r2SCAN meta-GGA predicts that Nb10Pb7 [P-31m] ((0001) biaxial strain, ε = -0.8%) has a density of electronic states g(E) within roughly 0.4 eV on either side of the Fermi level of 0.604 states/eV per atom, a total energy per atom referenced to zero strain of 1.557 meV/atom and an average of the two in-plane principal stresses (tension taken as positive) of -1.489 GPa.

LAK predicts that I4Li2Mg [Cmmm] has a mean atomic volume of 32.0 A^3/atom.

r2SCAN meta-GGA gives Ge4Sn4S2Te5Se [P2/m] (-1.5% biaxial strain in the (001) plane) a longest S–X distance (X = first-shell neighbor) of 2.798 Å and an out-of-plane strain normal to (001) of 1.343 %.

WC gives La2NiPtO6 [C2/m] (spins up-up-down) a largest atomic spin magnetic moment of 1.410 μB and a ΔE with respect to the FM-start solution of -6.431 meV per Ni atom.

HSE06 hybrid DFT gives AgAuFe4Y6 [I4/mmm] (remark: doubtful: it relaxed to a cell whose proportions differ from the given one's by over 8%) a density of electronic states g(E) within roughly 0.4 eV on either side of the Fermi level of 0.555 states/eV per atom, a near-EF spin polarization of -5.31 % and a largest atomic spin magnetic moment of 3.521 μB.

r2SCAN+SOC gives CaGaGeLa [Amm2] (remark: doubtful: it includes the strain energy of another functional's geometry) an E_form of -0.79 eV atom⁻¹.

r2SCAN meta-GGA gives pre-perovskite O3PbTi (uniaxial [001] strain of -2.4%) a mean atomic volume of 14.7 A^3/atom. Measurements on unstrained O3PbTi (I4/m) find a volume of 14.65 Å³/atom (293 K, diffraction).

MACE-MPA-0 (machine-learned potential) gives InO4Ru [P21/c] a bulk modulus K of 172 GPa.